## orthorhombic Sc2Se3 in #62, (001)-plane biaxial strain: +3%
r2SCAN results
remark: without LO-TO splitting
top zone-centre optical mode: 271 cm⁻¹

## CaTiF6 in Fm-3m
PBEsol+U results
cell volume per atom: 17.4 Å3/atom
experiment: CaTiF6 (R-3m): volume 16.99 Å³/atom (diffraction)

## Cu3Au-type CrPt3, (110)-plane biaxial strain: +0.75%
r2SCAN+SOC results
total magnetic moment per atom: 0.75 μB per atom
experiment: CrPt3 (Pm-3m): net moment 0.63 μB/atom (from the magnetisation, on an annealed alloy)

## trigonal GaAlNP in #156, uniaxial strain ∥ [11-20]: -0.75%
SOGGA11 results
cell volume per atom: 15.1 Å3/atom

## trigonal AgInRuH6 in #149, in the KInRuH6 lattice
HSE06 results
remark: doubtful: this method may have relaxed the cell to another structure than the given one
computed electronic band gap: 1.82 eV

## tetragonal Hf2PdSb3 in #115
r2SCAN+SOC results
density of states N(E) averaged over approximately E_F ± 0.4 eV: 0.480 states/eV per atom

## Pt7Ni2 in P-31m, +1.6% biaxial strain in the (11-20) plane
PBEsol results
softest optical mode frequency at q = 0 (negative if unstable): 60.95 cm⁻¹

## Al4CO4 in Cmc21, +1% biaxial strain in the (001) plane, other dimensions held
HSE06 results
computed electronic band gap: 5.13 eV